fluorite-type PtSn2 in Fm-3m, #225, +1% biaxial strain in the (111) plane / DFT (PBEsol) / volume per atom 23 Å³/atom; vs measured: unstrained PtSn2 (Fm-3m): volume 22.25 Å³/atom (diffraction)
LuSc3N4 in P4/mmm / r2SCAN-L / volume per atom 12 Å³/atom
tetragonal Cu4Mg2PtRh in I4/mmm, #139 / vdW-DF-cx / volume per atom 13 Å³/atom
rhombohedral scandium orthoaluminate in R-3c, #167 / r2SCAN+D3(BJ)-ATM / volume per atom 9 Å³/atom; vs measured: ScAlO3 (Pnma): volume 9.30 Å³/atom (diffraction)
orthorhombic Cd2Se3Zn in Cmc21, #36 / DFT (PBEsol) / volume per atom 26 Å³/atom
Ti6PtSn2 in P-62m / r2SCAN meta-GGA / volume per atom 18 Å³/atom
La2InCuSi2 in P-6m2 / DFT (PBEsol) / volume per atom 23 Å³/atom
Ca6SeTe5 in C2/m / r2SCAN+D3(BJ)-ATM / volume per atom 31 Å³/atom
Bi2VSbO8 in I-4 / DFT (PBEsol) / volume per atom 13 Å³/atom
tetragonal AgCu5 in P4/mmm, #123 / DFT-LDA / volume per atom 12 Å³/atom
rock-salt InSe in Fm-3m, +1% uniaxial strain along [001] / r2SCAN-L / volume per atom 26 Å³/atom
rhombohedral Mg2SSe in R-3m, #166, -3% biaxial strain in the (0001) plane / MACE-MPA-0 (machine-learned potential) / volume per atom 18 Å³/atom
trigonal InMo2O8Sc in P-3m1, #164 / TM / volume per atom 17 Å³/atom
tetragonal AlInTi2 in I-4m2, #119 / MACE-MPA-0 (machine-learned potential) / volume per atom 18 Å³/atom
trigonal Hf2OZr2 in P-3m1, #164 / DFT-LDA / volume per atom 18 Å³/atom
monoclinic HgS3TeZn3 in Cm, #8 / r2SCAN meta-GGA / volume per atom 23 Å³/atom
tetragonal Ag2MnPbTe4 in I-42m, #121 / PET-OMat-S (machine-learned potential) / volume per atom 34 Å³/atom
rhombohedral As3In7P2Sb2 in R3m, #160 / PET-OMat-S (machine-learned potential) / volume per atom 31 Å³/atom
RhPS in P213 / DFT (PBEsol) / volume per atom 15 Å³/atom
hexagonal Al2C in P63/mmc, #194 / HSE06+D3(BJ) / volume per atom 13 Å³/atom
trigonal Al3Ga2InN6 in P3m1, #156 / DFT-LDA / volume per atom 11 Å³/atom
tetragonal In2Pd in I4/mcm, #140 / PET-MAD-S 1.6 (machine-learned potential) / volume per atom 20 Å³/atom
In2SnTeO8 in Cmmm / rev-vdW-DF2 / volume per atom 13 Å³/atom
tetragonal BrO4Sb3 in P4/mmm, #123 / DFT-LDA / volume per atom 16 Å³/atom